Simulation summary

Experiment gives AlH3 (Pnnm) a volume of 9.52 Å³/atom (293 K, diffraction). With r²SCAN, we obtain for rhombohedral AlH₃ (aluminium hydride) (R-3c) a mean atomic volume of 8 Å³ per atom.